Simulation summary

[DFT-HSE06] SrMn₃O₄ (P4̄3m): V/N = 14.8 Å³ per atom
[B3LYP] calcium titanium oxide (R3̄): V/N = 12.4 Å³ per atom [experimental value: CaTiO3 (Pnma): volume 11.17 Å³/atom (diffraction)]
[r2SCAN+rVV10] Sr2SnI3 (P-3m1): V/N = 41.5 Å³ per atom
[r2SCAN+rVV10] Ho₂CrO₂S₄ (Immm): V/N = 19.2 Å³ per atom